DFT results

At the r2SCAN+D4 level, MgZn5O6 [P-3m1] (+1% uniaxial strain along [0001]) shows a calculated electronic band gap of 1.97 eV. According to vdW-DF-cx, trigonal InGa$_{2}$AsSb$_{2}$ [P3m1, trigonal] (-4.5% biaxial strain parallel to (10-10)) has a DOS near E$_{F}$ (about ±0.2 eV) of 0.078 states/eV per atom. According to rMS-RPBEl, Hf2ZrGa3Al6 [Fmmm] (at 2 GPa) has a DOS near E$_{F}$ (about ±0.4 eV) of 0.309 states/eV per atom. At the SOGGA11-X level, monoclinic ZrTeS$_{4}$ [P2/m, monoclinic] (+1.8% shear deformation between [100] and [010]) shows a calculated electronic band gap of 2.99 eV. At the r2SCAN+SOC level, orthorhombic Co$_{2}$RhNi$_{3}$Mg$_{6}$ [Immm, orthorhombic] (+1% biaxial strain parallel to (001)) shows a DOS near E$_{F}$ (about ±0.4 eV) of 0.657 states/eV per atom, an elastic strain energy of 1.850 meV/atom and an avg. in-plane stress (+ = tension) of 2.117 GPa. According to PBEsol, monoclinic Y$_{4}$Te$_{3}$SeS$_{3}$ [C2, monoclinic] (remark: without LO-TO splitting) has a highest-frequency Γ mode without LO–TO splitting of 316 cm-1. At the MACE-MPA-0 (machine-learned potential) level, RbBaSrO6I [R3] shows a cell volume per atom of 19.1 A^3/atom. According to HSE06+D3(BJ), InBi [P4/nmm] (remark: without LO-TO splitting) has a highest-frequency Γ mode without LO–TO splitting of 137 cm-1. At the r²SCAN level, tetragonal CaPd$_{2}$P$_{2}$ [P4/mmm, tetragonal] shows a ρλ along the c-axis of 13.34 10⁻¹⁶ Ω m². In the lab, SnSb (rhombohedral, incommensurately modulated superlattice, R-3m) shows a Debye temperature of 208 K (calorimetric, specific heat). According to PET-OMAD-S (machine-learned potential), rock-salt SnSb [Fm-3m, cubic] has a longitudinal wave speed c$_{L}$ in a polycrystal of 3.579 km/s, a transverse sound velocity v$_{t}$ of the polycrystalline aggregate of 1.956 km/s and a Debye temperature from elastic constants of 213.5 K. At the LDA level, NiAs-type NbS (ε = +2% along [1-100], all other strain components zero) shows a DOS near E$_{F}$ (about ±0.2 eV) of 0.640 states/eV per atom, an avg. Fermi velocity v$_{F}$ of 5.225 10⁵ m/s, an elastic strain energy of 5.438 meV/atom and a uniaxial stress (tension positive) of 5.528 GPa. At the SCAN level, trigonal HfV$_{3}$C$_{2}$N$_{2}$ [P3m1, trigonal] (constrained to the HfTa$_{3}$C$_{2}$N$_{2}$ lattice) shows a magnetic moment of 0.45 μ_B/atom. At the HISS level, cubic Ag$_{3}$VTe$_{4}$ [P-43m, cubic] shows a calculated electronic band gap of 1.48 eV. At the r²SCAN level, Hf2Ti2P [P-3m1] (remark: without LO-TO splitting) shows a highest-frequency Γ mode without LO–TO splitting of 385 cm-1. Experiment gives CuAu (P4/mmm) a formation enthalpy of -18 kJ/mol, or -0.091 eV/atom. At the LDA level, trigonal CuAu [P-3m1, trigonal] (remark: doubtful: it includes the strain energy of another functional's geometry) shows an E$_{form}$ of 0.11 eV atom⁻¹. At the PET-MAD-S 1.6 (machine-learned potential) level, cubic AgSF$_{6}$ [Fm-3m, cubic] shows an elastic stiffness coefficient c$_{11}$ of 83.50 GPa, an elastic stiffness coefficient c$_{12}$ of 12.83 GPa and an elastic stiffness coefficient c$_{44}$ of 0.14 GPa. At the MACE-MPA-0 (machine-learned potential) level, Rb2AgBr3Cl [Amm2] shows an E$_{form}$ of -1.32 eV atom⁻¹. According to mBEEF, orthorhombic Ga$_{2}$SiO$_{5}$ [Pnnm, orthorhombic] has a calculated electronic band gap of 4.20 eV. According to PBEsol, SnGeS4 [P21] (remark: doubtful) has a hole effective mass (harmonic mean over directions) of 1.511 m0. At the PET-OMat-S (machine-learned potential) level, CaScAu2Pb2 [P-3m1] shows a cell volume per atom of 24.8 A^3/atom. According to LAK, orthorhombic TiMo$_{2}$TaSi$_{4}$ [Pmm2, orthorhombic] (uniaxial strain ∥ [010]: -3%) has a DOS near E$_{F}$ (about ±0.2 eV) of 0.442 states/eV per atom. At the HSE06 level, K5AuI4 [C2/m] shows a calculated electronic band gap of 3.95 eV. According to PBEsol, Hf2V2N3 [Imm2] has a calculated electronic band gap of 0.00 eV. At the r²SCAN level, rhombohedral Sc$_{5}$Al$_{2}$N$_{7}$ [R-3m, rhombohedral] (+1% biaxial strain parallel to (0001)) shows a cell volume per atom of 10.7 A^3/atom. At the MACE-MPA-0 (machine-learned potential) level, tetragonal Cu$_{2}$NiIn [P4/mmm, tetragonal] shows a Hill-averaged shear modulus G$_{H}$ of 46.30 GPa, an aggregate Young's modulus Y (VRH) of 122.9 GPa, an elastic stiffness coefficient c$_{11}$ of 145.6 GPa, an elastic stiffness coefficient c$_{12}$ of 111.6 GPa, an elastic stiffness coefficient c$_{13}$ of 95.61 GPa and an elastic stiffness coefficient c$_{33}$ of 167.1 GPa. At the r²SCAN level, cubic Pt$_{2}$CuGa [Fm-3m, cubic] shows a DOS near E$_{F}$ (about ±0.2 eV) of 0.444 states/eV per atom, an avg. Fermi velocity v$_{F}$ of 6.726 10⁵ m/s, a Drude ħω_p (rms average over x, y and z) of 6.903 eV and a ⟨ρλ⟩ (orientational average) of 8.411 10⁻¹⁶ Ω m². According to LDA, tetragonal Al$_{2}$CO [P-4m2, tetragonal] (+1.5% biaxial strain parallel to (001)) has a calculated E$_{g}$ (direct) of 1.416 eV. At the r²SCAN level, TaBiO5 [C2/c] shows a ⟨ε$_{∞}$⟩ of 3.939 and a mean long-wavelength refractive index of 1.985. At the SevenNet-0 (machine-learned potential) level, hexagonal Nb$_{4}$CuGaC$_{2}$ [P-6m2, hexagonal] shows a Hill-averaged shear modulus G$_{H}$ of 51.97 GPa, an aggregate Young's modulus Y (VRH) of 139.7 GPa, an elastic stiffness coefficient c$_{11}$ of 204.9 GPa, an elastic stiffness coefficient c$_{12}$ of 113.2 GPa, an elastic stiffness coefficient c$_{13}$ of 121.0 GPa and an elastic stiffness coefficient c$_{33}$ of 221.8 GPa. According to SevenNet-l3i5 (machine-learned potential), rhombohedral Lu$_{2}$TeS [R-3m, rhombohedral] has a lowest zone-center optical phonon frequency (negative if imaginary) of 83.61 cm-1. At the PBEsol level, tetragonal BaAu$_{2}$Ga$_{2}$ [I4/mmm, tetragonal] (uniaxial strain ∥ [001]: +1.5%) shows a lowest zone-center optical phonon frequency (negative if imaginary) of 58.61 cm-1. At the rev-vdW-DF2 level, rhombohedral LaYBi$_{2}$ [R-3m, rhombohedral] (-0.5% biaxial strain parallel to (10-10)) shows a DOS near E$_{F}$ (about ±0.2 eV) of 0.152 states/eV per atom and an avg. Fermi velocity v$_{F}$ of 5.533 10⁵ m/s.